Simulation summary

At the DFT (r2SCAN) level, CO2 (space group Ibam) shows an εs of 9. When CO2 (Pa-3) is measured, the static permittivity is 2.12 (polycrystal, 96% dense, time-domain reflectometry).
According to MACE-MPA-0 (machine-learned potential), triclinic CaBO3 (space group P1) has a heat of formation of -2.6 eV atom⁻¹.
According to MACE-MPA-0 (machine-learned potential), rhombohedral ScMnFeCo3 (space group R3m) has a heat of formation of -0.2 eV atom⁻¹.
According to HSEsol, cubic MoNi2 (space group Fd-3m) (at the lattice parameters of NbNi2) has a net magnetic moment μ of 0.8 μ_B/atom.
At the DFT-LDA level, tetragonal HfScCu (space group P4/mmm) shows a heat of formation of -0.1 eV atom⁻¹.
According to DFT (r2SCAN), rhombohedral Ga3AlN2As2 (space group R3m) has a volume per atom of 17 Å³/atom.
At the PBEsol+SOC level, tetragonal TiRhAl2 (space group P4mm) shows a density of states within about 0.2 eV of the Fermi energy of 0.794 states/eV per atom and an average electron speed at the Fermi level of 2.239 10⁵ m/s.
At the DFT (r2SCAN) level, trigonal Zr2PdCu3Al2 (space group P3m1) shows a D_calc of 7.019 g cm⁻³, an average nearest-neighbor distance ⟨dNN⟩ of 2.578 Å, a unit-cell edge length a of 4.237 Å, a lattice constant c of 8.115 Å and a Cu-site bond length averaged over the 11 nearest neighbours of 2.706 Å.
According to DFT (PBEsol), tetragonal HfTi3Ta4Ge4 (space group I4mm) has a volume per atom of 17 Å³/atom.
According to AM05, monoclinic Pb6S5 (space group C2/m) (under biaxial strain of +2% in the (001) plane) has a density of states within about 0.4 eV of the Fermi energy of 0.188 states/eV per atom.
According to rVV10, hexagonal HfZrSe2Te2 (space group P-6m2) (remark: without LO-TO splitting) has a highest phonon wavenumber at q = 0 (without LO–TO splitting) of 223 cm⁻¹.
According to DFT (PBEsol), cubic NbRuP (space group F-43m) (remark: doubtful: the gap is so narrow that the bands may be inverted) has an electron effective mass m* of 0.27 mₑ.
At the revPBE0 level, Cu2CdSnTe4 (space group I-42m) (+0.8% uniaxial strain along [001]) shows a volume per atom of 31 Å³/atom.
According to DFT (PBEsol), orthorhombic Pt2Ni2Cu3Ru (space group Fmmm) has a density of states within about 0.4 eV of the Fermi energy of 1.158 states/eV per atom, a Voigt–Reuss–Hill shear modulus of 87.72 GPa, a polycrystalline Young's modulus (Hill) of 233.9 GPa, a highest zone-center phonon frequency of the computed cell of 276.4 cm⁻¹, a mixing energy relative to PtNiCu2 and PtNiRu2 in the P4/mmm structure of 41.85 meV atom⁻¹ and a Voigt-Reuss-Hill Poisson ratio ν_VRH of 0.334.
At the SevenNet-0 (machine-learned potential) level, trigonal ScHf3C2S2 (space group P3m1) (remark: without LO-TO splitting) shows a highest phonon wavenumber at q = 0 (without LO–TO splitting) of 468 cm⁻¹.
At the DFT (r2SCAN) level, TaNi5 (space group F-43m) shows a density of states within about 0.2 eV of the Fermi energy of 0.691 states/eV per atom.